crystal  symmetry  functional  formation energy [eV/atom]  observed
Rb3Pd2H3  I4/mmm  DFT-r2SCAN  -0.25  -
MnNi₂O₆Te  R3, No. 146  r²SCAN+U  -1.43  -
BiBrCdO₂  Cmcm, No. 63  r²SCANh  -1.22  -
CdH₄Na₂  Pbam, No. 55  DFT-r2SCAN  -0.08  -
cubic double perovskite Ba₂BiLuO₆  -  DFT-PBE  -2.40  -
211 MAX phase AlCV₂  -  DFT-r2SCAN  -0.59  formation enthalpy -188 kJ/mol (give or take 0.037, at 298 K, from a reaction's equilibrium temperature)
AgF₆LiSn  P3̄1c, No. 163  DFT-r2SCAN  -2.46  -
C₄K₉N₁₁  P1̄, No. 2  DFT-r2SCAN  -0.50  -